Simulation summary

1. hexagonal HgS (P63mc): DFT-PBEsol volume 25.6 Å³ per atom [measured: HgS (F-43m): volume = 25.05 Å³/atom (diffraction)]